DFT results

According to PBEsol, a V_Mo[0] center in a sheet of molybdenum ditelluride (Mo-rich environment, 36 atoms per supercell) has a defect formation enthalpy ΔHf of 4.05 eV.
According to PBEsol, the (10-10) facet of ZnCdMgTe3 [P6_3mc, hexagonal] (3.9 Å thick layer) has an electron affinity (EA) of 3.38 eV.
At the PBEsol level, an Al_Nb[0] center in AlCo2Nb [P4/mmm, tetragonal] (simulation box of 32 atoms) shows an average DOS within approximately ±0.4 eV of the Fermi level of 0.783 states/eV per atom.
According to PBEsol, Se substituting for Cl in Cs2ClBr [P4/mmm] (1 in 8) has an energy of substitution of 3.28 eV.
According to revPBE, CuCoFe2 [Pmmm, orthorhombic] has a total magnetic moment per atom of 1.69 μB per atom.
At the PBE+D3(BJ) level, a sheet of SnVS3Se [P2_1/m, monoclinic] (1 ML) shows an average DOS within approximately ±0.2 eV of the Fermi level of 0.479 states/eV per atom, an electron spin polarization in an energy window around EF of 54.45 % and a highest spin magnetic moment among all atomic sites of 0.805 Bohr magnetons.
At the PBEsol level, the (001) surface of Li2AgSn2 [I41/amd] (14.9 Å film) shows an average nearest-neighbor distance ⟨dNN⟩ of 2.728 Å, a separation of the film's two opposite outermost atomic planes of 13.08 Å and a minimum distance between any two atoms of 2.693 Å.
At the HSE06+D3(BJ) level, the (11-20) surface of In2GaAs3 [P3m1] (8.4 Å film) shows an ionization energy of 5.34 eV.
According to LDA, the (110) surface of galena (PbS) [Fm-3m] (8.3 Å film) has an electron affinity (EA) of 3.68 eV. Measurements on PbS (Fm-3m) find an electron affinity of 4.6 eV (300 K).
At the PBEsol level, the (11-20) facet of Ga3PAsSb [P3m1, trigonal] (4.1 Å thick layer) shows an electron affinity (EA) of 3.76 eV.
According to PBEsol, GeSnSiN4 [I212121] (remark: doubtful: the cell and its end members may not have kept one structure) has an enthalpy of mixing ΔH_mix from the I-42d end members GeSi2N4 and GeSn2N4 of 18.53 meV atom⁻¹.
At the PBEsol level, AlTaO4 [C2/m] shows an atomic volume of 11.8 Å³ per atom. Measurements on it find a volume of 11.73 Å³/atom (diffraction).